Calculated properties

Ba24FeSn7O40 (C2, #5); r²SCANh; mass density 5.89 g cm⁻³; energy relative to competing phases 83 meV atom⁻¹
Zr2CoCuGe2 (Pmc21, #26); r²SCAN+rVV10; ΔE_f -0.67 eV/atom
(1 1 0)-oriented Al2S3 surface (Cc, #9); DFT (r2SCAN) (remark: may be polar); surface formation energy 0.61 J m⁻²
NaSbI4 (C2/m), (310) surface; r²SCAN+rVV10; surface formation energy 0.20 J m⁻²
Pt5Cu (Cmmm); DFT (r2SCAN); bulk modulus B_0 255 GPa
β-Ga2O3 (C2/m, #12); G0W0 with the Bethe-Salpeter equation (from r²SCAN) (remark: estimated for the indirect exciton, with the direct one at 4.68 eV); calculated optical band gap (G0W0-BSE) 4.59 eV [expt.: band gap 4.8 eV]
GaAl3As4 (P-43m); DD-r²SCANH with spin-orbit coupling; calculated E_gap 1.96 eV [expt.: Ga0.25Al0.75As (alloy, F-43m): band gap 2.0 eV (300 K, indirect, Schottky barrier photoresponse)]
Li8Au (I4/mmm, #139); DFT (r2SCAN); bulk modulus B_0 20 GPa
(11-20)-oriented KP3O8 surface (P-3, #147); DFT (r2SCAN); surface formation energy 0.57 J m⁻²
Bi4Sb2Se3 (P-3m1, #164); rev-vdW-DF2; net spin moment 0.00 Bohr magnetons per atom
CaHg2 (P6/mmm, #191); r²SCAN+rVV10 (remark: metallic, and in good metals electrons carry most of the heat); κ_e at room temperature (Wiedemann–Franz, r2SCAN) 30.00 W/m·K; Debye velocity v_D 1.63 km s⁻¹; maximum speed of sound in any direction 3.42 km s⁻¹; minimum sound velocity over all directions 1.22 km s⁻¹; acoustic impedance Z (polycrystal) 28.1 MRayl; κ_min (Cahill, 300 K) 0.37 W/m·K
Ca2Pt6Ge (C2/m, #12), interstitial Cl atom; DFT (r2SCAN); Cl binding energy (one added atom) -0.96 eV; volume change on inserting one Cl atom 14.5 Å3; change in the cell's net magnetic moment due to a single chlorine interstitial 0.00 Bohr magnetons
TiAs2O7 (C2/c, #15); DFT (r2SCAN); mass density 4.07 g cm⁻³; energy relative to competing phases -47 meV atom⁻¹; atomisation energy per atom 4.92 eV/atom
Sr2Ta2O7 (Cmcm, #63); r²SCAN+rVV10; average volume per atom 13.9 A^3/atom [expt.: Sr2Ta2O7 (Cmc21): volume 13.84 Å³/atom (diffraction)]
Mn4Sb3Te (P-6m2, #187); DFT (r2SCAN); bulk modulus B_0 54 GPa
(0 0 1)-oriented Ge5Te6 surface (C2, #5); DFT (r2SCAN) (remark: may be polar); surface formation energy 0.22 J m⁻²